Simulation summary

Formula  Symmetry  System  experiment  Method  Remark  Highest-frequency Γ mode without LO–TO splitting [cm⁻¹]
rhombohedral GeSe  -  -  GeSe (gamma, hexagonal layered, P63mc): highest zone-centre phonon 269 cm⁻¹ (Raman spectroscopy)  DFT (LDA)  without LO-TO splitting  125
YAl2  Fd-3m  at 1 GPa  -  MACE-MPA-0 (machine-learned potential)  without LO-TO splitting  331
ordered W0.5Mo0.5  Cmmm  (100) biaxial strain, ε∥ = +2.4%, ε⊥ = 0  -  DFT-PBEsol  without LO-TO splitting  218
4H-Ge  -  (10-10) biaxial strain, ε = +0.75%  unstrained Ge (diamond, Fd-3m): highest zone-centre phonon 300.7 cm⁻¹ (single crystal, 298 K, Raman scattering)  MACE-MPA-0 (machine-learned potential)  without LO-TO splitting  270
PbZnSeTe  P3m1  -  -  SevenNet-l3i5 (machine-learned potential)  without LO-TO splitting  176
Hf3V2N5  Immm  -  -  MACE-MPA-0 (machine-learned potential)  without LO-TO splitting  549
anti-NiAs-type NbN  -  (0001) biaxial strain, ε = +1%  -  DFT-PBE  without LO-TO splitting  634
SrRuPt  Imma  -  -  SevenNet-0 (machine-learned potential)  without LO-TO splitting  199
L10 PdPt  P4/mmm  -  -  DFT-PBEsol  without LO-TO splitting  216
Pb2HfTiO6  P4/mmm  -  -  MACE-MPA-0 (machine-learned potential)  without LO-TO splitting  718
YLuAl2O6  P-3m1  (0001) biaxial strain, ε = -3.6%  -  MACE-MPA-0 (machine-learned potential)  without LO-TO splitting  774
In3GaSe2S2  P3m1  -  -  PET-MAD-S 1.6+D3(BJ) (machine-learned potential)  without LO-TO splitting  301
TiRhAl  P3m1  -  -  DFT-PBE  without LO-TO splitting  320
B2 RuAl  -  (111) biaxial strain, ε∥ = +1%, ε⊥ = 0  -  DFT-PBEsol  without LO-TO splitting  319
Mo2SSe2Te  P3m1  (0001) biaxial strain, ε = -1.6%  -  MACE-MPA-0+D3(BJ) (machine-learned potential)  without LO-TO splitting  424
Ga2Al2N3Sb  Pm  -  -  DFT-r2SCAN  without LO-TO splitting  836
Ca4SbBiO  I4mm  -  -  DFT-PBE  without LO-TO splitting  302
V4C3Si  P6_3/mmc  -  -  DFT-r2SCAN  without LO-TO splitting  720
WTi3N4  P-3m1  -  -  PET-OMAD-S (machine-learned potential)  without LO-TO splitting  629
MnCoNi6  P4/mmm  -  -  MACE-MPA-0 (machine-learned potential)  without LO-TO splitting  256
ordered InSe0.5S0.5  P-6m2  -  -  PBE+D3(BJ)  without LO-TO splitting  273
InGa2As3  P3m1  (10-10) biaxial strain, ε∥ = +1.6%, ε⊥ = 0  -  DFT-PBEsol  without LO-TO splitting  244
zinc-blende AlP  F-43m  -  zone-centre TO phonon 54.5 meV, or 440 cm⁻¹ (zincblende)  PBE+D3  without LO-TO splitting  435
Cu2SnGeO6  R3  -  -  DFT-PBEsol  without LO-TO splitting  655